## Ag1 Cu2 Ni3 (space group P3̄m1), on the lattice of CoNi3Cu2
HSE06 results
remark: doubtful: the cell isn't fully relaxed
calculated band gap: 0.00 eV

## Rn (space group P6₃/mmc)
PET-MAD-S 1.6+D3(BJ) (machine-learned potential) results
volume: 66.4 Å³/atom

## C2 Si1 Ti3 (space group P6₃/mmc), +3% biaxial strain in the (10-10) plane
HSEsol results
calculated band gap: 0.00 eV
experiment: unstrained C2 Si1 Ti3 (P63/mmc): band gap = 0 eV (a metal, no gap)

## La2 S7 Zr2 (space group Fd3̄m)
GGA-PBEsol results
formation energy: -1.80 eV/atom

## As1 Br2 Sb1 Sr4 (space group P2₁/m)
HSE06 results
volume: 35.6 Å³/atom

## Li1 S8 (space group Cm), at 1.5 GPa
v2-sregTM results
density of states within about 0.2 eV of the Fermi level: 0.204 states/eV per atom

## SnMo2S4Te2 (space group Cm)
rVV10 results
density of states within about 0.2 eV of the Fermi level: 0.226 states/eV per atom

## C1 Mn6 N2 (space group P3̄1m), at 5 GPa
r²SCAN results
density of states within about 0.2 eV of the Fermi level: 0.516 states/eV per atom
spin polarisation near the Fermi level: -6.46 %
largest spin moment on one atom: 2.453 μB

## Co5 Pt4 (space group I4/mmm)
r²SCAN results
density of states within about 0.2 eV of the Fermi level: 0.818 states/eV per atom
spin polarisation near the Fermi level: -69.51 %
largest spin moment on one atom: 2.112 μB

## Ba3 Mn1 O6 Sb2 (space group P3̄m1), at 9 GPa
r²SCAN results
remark: doubtful
longest distance from O to its first shell of neighbours: 2.084 Å

## CdInBiTe (space group R3m)
PBEsol0 results
volume: 35.4 Å³/atom

## Mg1 Se1 Te3 Zn3 (space group Amm2)
WC results
calculated band gap: 0.75 eV